{"compound": "ordered PdIn0.5Al1.5", "space_group": "Fmm2, No. 42", "method": "optB88-vdW", "remark": "doubtful: it includes the strain energy of another functional's geometry", "formation energy [eV per atom]": -0.46}
{"compound": "AgAl", "space_group": "R-3m, No. 166", "system": "+1.2% equibiaxial strain in (0001)", "method": "PET-OMAD-S (machine-learned potential)", "energy relative to the unstrained cell [meV/atom]": 3.873, "mean in-plane stress, positive in tension [GPa]": 2.915}
{"compound": "Mn5O12Sb", "space_group": "C2/m, No. 12", "system": "+2.4% equibiaxial strain in (001)", "method": "PBE+D3(BJ)", "largest spin moment on one atom [μB]": 2.895, "mean in-plane stress, positive in tension [GPa]": 8.312}
{"compound": "N2ScY", "space_group": "P4/mmm, No. 123", "method": "DFT-PBE", "remark": "doubtful: so small a gap may close between the k-points", "theoretical band gap [eV]": 0.08}
{"compound": "RhPtCu6", "space_group": "P-6m2", "method": "DFT-PBE", "volume [Å³ per atom]": 12.7}
{"compound": "cadmium telluride", "method": "Stillinger-Weber (force field)", "volume [Å³ per atom]": 34.4, "measured": "volume = 34.01 Å³/atom (diffraction)"}
{"compound": "HfO6Pb2Zr", "space_group": "P4mm, No. 99", "method": "DFT-PBE", "hole mass (harmonic mean over directions) [m_e]": 0.581}
{"compound": "AlInO3", "space_group": "P63/mmc, No. 194", "method": "DFT (r2SCAN)", "theoretical band gap [eV]": 3.05}
{"compound": "Ba2LaO6Ta", "space_group": "Pmm2, No. 25", "method": "DFT-PBEsol", "density [g/cm³]": 6.476, "mean distance to the nearest neighbour [Å]": 2.132, "lattice constant a [Å]": 4.048, "lattice constant b [Å]": 7.940, "lattice constant c [Å]": 5.508, "mean distance from the La site to its 5 nearest neighbours [Å]": 2.313}
{"compound": "ordered Sn0.5Ge0.5", "space_group": "Imm2, No. 44", "system": "+3.6% axial strain in the [010] direction", "method": "DFT-PBE", "density of states within about 0.2 eV of the Fermi level [states/eV per atom]": 0.098}
{"compound": "Al5Co2Pt3", "space_group": "C2/m, No. 12", "method": "DFT-PBE", "density [g/cm³]": 10.27, "mean distance to the nearest neighbour [Å]": 2.529, "lattice constant a [Å]": 13.76, "lattice constant b [Å]": 3.988, "lattice constant c [Å]": 5.277, "β of the conventional cell [°]": 110.6}
{"compound": "lanthanum lutetium oxide", "space_group": "P3m1, No. 156", "method": "HSE06@PBE", "theoretical smallest direct gap [eV]": 6.070, "measured": "LaLuO3 (Pnma): optical gap = 5.6 eV (at an unstated temperature, on a single crystal)"}
{"compound": "MoTaTe4", "space_group": "P-3m1", "method": "rev-vdW-DF2", "density [g/cm³]": 8.343, "mean distance to the nearest neighbour [Å]": 2.768, "lattice constant a [Å]": 3.604, "lattice constant c [Å]": 27.87, "mean distance from the Ta site to its 6 nearest neighbours [Å]": 2.792}
{"compound": "CaF2", "space_group": "Pnnm", "method": "r2SCAN+D4", "lowest optical phonon at the zone centre (negative if imaginary) [cm⁻¹]": 36.96, "mean electronic relative permittivity": 2.028, "long-wavelength refractive index (mean over directions)": 1.424, "measured": "CaF2 (fluorite, Fm-3m): electronic permittivity = 2.06 (at optical frequencies), refractive index = 1.43 (at 1000 nm)"}
{"compound": "ordered CdTe0.5Se0.5", "space_group": "P-4m2, No. 115", "system": "-4.5% equibiaxial strain in (001)", "method": "CHGNet 0.3.0 (machine-learned potential)", "energy relative to the unstrained cell [meV/atom]": 6.021, "mean in-plane stress, positive in tension [GPa]": -0.628}
{"compound": "Sn3SSe2", "space_group": "Immm", "system": "on the lattice of Ge3SSe2", "method": "DFT-PBE", "mean distance to the nearest neighbour [Å]": 2.766, "mean distance from the Sn site to its 6 nearest neighbours [Å]": 2.796}
{"compound": "NbO5Ta", "space_group": "Pmc21, No. 26", "system": "-3% axial strain in the [100] direction", "method": "HSE06@PBE", "theoretical smallest direct gap [eV]": 3.817}
{"compound": "BrCa2Cl5Cs2", "space_group": "Cmmm, No. 65", "method": "PET-MAD-S 1.6+D3(BJ) (machine-learned potential)", "remark": "without LO-TO splitting", "highest zone-center phonon frequency [cm⁻¹]": 283}
{"compound": "Ge2HfO8Zr", "space_group": "Pmm2, No. 25", "method": "DFT-PBEsol", "mean electron effective mass [electron masses]": 0.27}
{"compound": "ordered Zr0.5Hf0.5O2", "space_group": "Cmmm, No. 65", "method": "DFT-PBEsol", "lowest optical phonon at the zone centre (negative if imaginary) [cm⁻¹]": 109.8, "mean electronic relative permittivity": 4.934, "long-wavelength refractive index (mean over directions)": 2.221}
{"compound": "Cd2SSe", "space_group": "R3m", "method": "r2SCAN+D4", "remark": "doubtful", "mean electronic relative permittivity": 5.957, "long-wavelength refractive index (mean over directions)": 2.441, "measured": "Cd2SSe (alloy, P63mc): refractive index = 2.35 (film, transmission)"}
{"compound": "Cd3S2Te", "space_group": "Cmc21, No. 36", "system": "+2.4% axial strain in the [100] direction", "method": "HSE06@PBE", "theoretical smallest direct gap [eV]": 1.701}
{"compound": "MoN2Zr", "space_group": "P-3m1, No. 164", "method": "PBE+SOC", "density of states within about 0.2 eV of the Fermi level [states/eV per atom]": 0.328, "mean Fermi velocity [10⁵ m/s]": 3.435}
{"compound": "In2SeS", "space_group": "Pmn21", "system": "+0.8% biaxial strain in the (001) plane", "method": "PBE+D3", "mean electron effective mass [electron masses]": 0.33}
{"compound": "WVSi2", "space_group": "Pmm2", "method": "PW91", "remark": "doubtful", "mean Fermi velocity [10⁵ m/s]": 3.384}
{"compound": "ordered GaTe0.25Se0.75", "space_group": "P3m1, No. 156", "system": "-0.5% axial strain in the [0001] direction", "method": "GW (G₀W₀@PBE)", "theoretical smallest direct gap [eV]": 1.099}
{"compound": "Au3Pd4Sn2", "space_group": "P-3m1, No. 164", "system": "lattice parameters set to Au3In4Sn2 values", "method": "SCAN", "density of states within about 0.2 eV of the Fermi level [states/eV per atom]": 0.397}
{"compound": "C15 Zn2Zr", "space_group": "Fd-3m, No. 227", "method": "DFT-PBE", "volume [Å³ per atom]": 16.9, "measured": "volume = 16.86 Å³/atom (diffraction)"}
{"compound": "MnPtO3", "space_group": "R-3", "method": "DFT (r2SCAN)", "largest spin moment on one atom [μB]": 4.450}
{"compound": "PtAl4", "space_group": "I4/m", "method": "DFT (r2SCAN)", "density of states within about 0.2 eV of the Fermi level [states/eV per atom]": 0.363}
{"compound": "Al2PAs", "space_group": "P3m1", "method": "DFT (LDA)", "mean electron effective mass [electron masses]": 0.32}
{"compound": "Al6In", "space_group": "C2/m, No. 12", "method": "DFT-PBE", "theoretical band gap [eV]": 0.00}